Computed values

[PBE] CrMoC2 (R-3m): atomic volume = 10 Å³ per atom
[PET-OMat-S (machine-learned potential)] In7P6As (Imm2, no. 44), uniaxial strain ε = -0.5% along [001]: atomic volume = 27 Å³ per atom
[PET-OMat-S (machine-learned potential)] Fe2Co2Pd (I4mm), +2.25% biaxial strain in the (100) plane: atomic volume = 13 Å³ per atom
[rVV10] GeIn2S2Te2 (R3m): atomic volume = 27 Å³ per atom
[PBE] cubic InN, at 4.5 GPa: atomic volume = 16 Å³ per atom; vs measured: InN (P63mc) at ambient pressure: volume 15.39 Å³/atom (diffraction)
[PBEsol] ScPb2TaO6 (Pmm2, no. 25), biaxially strained by -0.5% in the (001) plane: atomic volume = 14 Å³ per atom
[EAM (force field)] Ta3Mo (P4/mmm, no. 123), biaxially strained by -2.25% in the (001) plane: atomic volume = 17 Å³ per atom
[rigid-ion Morse (force field)] ordered Sn0.75Ge0.25O2 (I-42m, no. 121): atomic volume = 11 Å³ per atom
[r2SCAN] RuCoAl2 (P4/mmm): atomic volume = 12 Å³ per atom
[PET-OMat-S (machine-learned potential)] bcc Zr: atomic volume = 23 Å³ per atom; vs measured: volume 23.72 Å³/atom (diffraction)
[PET-MAD-S 1.6 (machine-learned potential)] BAlSbAs (Cm, no. 8): atomic volume = 21 Å³ per atom
[PBE] InGa2N3 (Cm, no. 8), biaxially strained by -2% in the (100) plane: atomic volume = 13 Å³ per atom
[LDA] CsCl (Pm-3m, no. 221), biaxially strained by -3% in the (110) plane: atomic volume = 30 Å³ per atom; vs measured: unstrained CsCl (Pm-3m): volume 34.84 Å³/atom (diffraction)
[PET-MAD-S 1.6+D3(BJ) (machine-learned potential)] MoSSe (P-6m2): atomic volume = 19 Å³ per atom
[PBEsol] FeCoF2Cl2 (Cmmm, no. 65): atomic volume = 15 Å³ per atom
[PBE+D3(BJ)] GeSi2O6 (C222, no. 21), biaxially strained by +1.5% in the (001) plane: atomic volume = 15 Å³ per atom
[PBEsol] Ti3Al5 (Pmmm, no. 47), uniaxial strain ε = +1% along [100]: atomic volume = 16 Å³ per atom
[PET-OMAD-S (machine-learned potential)] Nb2CSi (R-3m, no. 166): atomic volume = 14 Å³ per atom
[PBE+D3(BJ)] tiemannite (HgSe): atomic volume = 29 Å³ per atom; vs measured: volume 28.15 Å³/atom (diffraction)
[PBE] NbO2 (C2/m), +0.75% biaxial strain in the (001) plane: atomic volume = 14 Å³ per atom; vs measured: unstrained NbO2 (I41/a): volume 11.68 Å³/atom (diffraction)
[LDA] face-centered cubic K: atomic volume = 64 Å³ per atom; vs measured: K (Im-3m): volume 75.62 Å³/atom (diffraction)
[PBEsol] witherite (BaCO3): atomic volume = 15 Å³ per atom; vs measured: volume 15.23 Å³/atom (diffraction)
[PBE] rhombohedral Sb (R-3m), -1% uniaxial strain along [11-20]: atomic volume = 32 Å³ per atom; vs measured: unstrained Sb (R-3m): volume 30.20 Å³/atom (diffraction)
[PBEsol] bixbyite Ga2O3: atomic volume = 10 Å³ per atom; vs measured: Ga2O3 (C2/m): volume 10.44 Å³/atom (273 K, diffraction)
[LDA] ScHF (F-43m): atomic volume = 10 Å³ per atom
[r2SCAN+D3(BJ)] alpha-AuO2F6: atomic volume = 13 Å³ per atom; vs measured: volume 13.06 Å³/atom (diffraction)
[PBEsol] Bi3Sb (R3m, no. 160), biaxially strained by +1% in the (0001) plane: atomic volume = 34 Å³ per atom
[LDA] alpha-SnO (P4/nmm): atomic volume = 17 Å³ per atom; vs measured: volume 18.13 Å³/atom (296 K, diffraction)
[rev-vdW-DF2] ordered Si3.5Ge0.5C3 (R3m, no. 160), at 4 GPa: atomic volume = 12 Å³ per atom
[PBE] MnAu (Pm-3m, no. 221), uniaxial strain ε = +1% along [001]: atomic volume = 16 Å³ per atom
[PBE+D3(BJ)] In2SbBr (P-6m2, no. 187), at 1.5 GPa: atomic volume = 27 Å³ per atom
[Stillinger-Weber (force field)] Cd3HgZn2Se6 (P3m1, no. 156), biaxially strained by +1.5% in the (0001) plane: atomic volume = 26 Å³ per atom